Calculated properties

DFT-r2SCAN gives CaGd2O4 (Pnma) a density of 7.02 g/cm³, an energy above competing phases of 75 meV/atom and a cohesive energy of 6.57 eV/atom. DFT-PBEsol gives orthorhombic YRhO3 (Pnma) a volume of 11.2 Å³/atom. DFT-r2SCAN gives orthorhombic KPd5As3 (Cmcm) an energy of formation of -0.48 eV/atom. the study of a defect (r²SCAN, against HSE06's band edges) predicts that O vacancy in MgSiO3 (Pbcn) has a mid-gap formation energy of an O vacancy at the oxygen-poor limit of 1.16 eV. DFT-HSE06 predicts that a V_O^0 center in tetragonal AgZn2BO4 (I-42m) (O-rich limit) has a defect formation energy of 3.49 eV. DFT-r2SCAN gives tetragonal Sr2Cu2ZnO2S2 (I4/mmm) a calculated band gap of 1.28 eV. As measured, it has a band gap of 2.5 eV. DFT-r2SCAN gives orthorhombic IrIn3 (Pnma) an energy of formation of -0.27 eV/atom. DFT-r2SCAN predicts that the (001) surface of Ba3Pt2Zn (Pnma) has a work function of 2.47 eV.